First-principles data

Crystal	Space group	Case	Functional	Heat of formation [eV/atom]	lab value
orthorhombic MnP	Pnma	-	DFT (PBEsol)	-0.71	formation enthalpy = -96.3 kJ/mol (powder)
triclinic Cu2O5Sn2	P1	-	r²SCAN+rVV10	-1.40	-
Ge3As2Se3	Cm	-	r²SCAN+rVV10	-0.12	-
hexagonal Li5N3Ni3	P-62m	-	DFT (r2SCAN)	-0.41	-
Co2ZnB	P-6m2	-	DFT (r2SCAN)	-0.02	-
triclinic F8GeIr	P-1	-	r²SCAN+rVV10	-2.05	-
tetragonal Ga2Mn5O8	I-42m	-	r²SCAN+U	-1.95	-
hexagonal Cu4Fe7In12O33Ti	P-6	-	r²SCAN+U	-1.78	-
monoclinic O5Pb3Zr	P21/c	-	r²SCAN+rVV10	-2.08	-
monoclinic Cu2Ga	P21/m	nonmagnetic calculation	DFT (r2SCAN)	-0.09	-
tetragonal CaFeO4Y	P4/nmm	-	r²SCAN+U	-2.90	-
Li2IrTeSe5	P21/m	-	r²SCAN+rVV10	-0.60	-
tetragonal Nb5Se4	I4/m	-	r²SCAN+rVV10	-0.82	-
orthorhombic CCr2SiY	Cmcm	-	DFT (r2SCAN)	-0.42	-
LaCoC2	Amm2	-	DFT (r2SCAN)	-0.28	-
hexagonal NSi	P63/mmc	-	DFT (r2SCAN)	-0.82	-
tetragonal CoCuO2Rb	P-421m	-	r²SCAN+U	-1.01	-
monoclinic AlCu2FeO5	Cc	-	r²SCAN+U	-1.69	-
tetragonal Mg2Zr	I4/mmm	-	DFT (r2SCAN)	0.01	-
Ta2WC3	P-3m1	-	DFT (r2SCAN)	-0.36	-
tetragonal S	P4/n	-	rev-vdW-DF2	0.02	S (monoclinic, P21/c): formation enthalpy = 0.3 kJ/mol (298 K, calorimetry)
hexagonal OPbSr3	P63/mmc	-	DFT (r2SCAN)	-1.64	-
monoclinic GaO3Sc	C2/m	nonmagnetic calculation	DFT (r2SCAN)	-2.97	-
trigonal OSnSr	P3m1	-	DFT (r2SCAN)	-1.73	-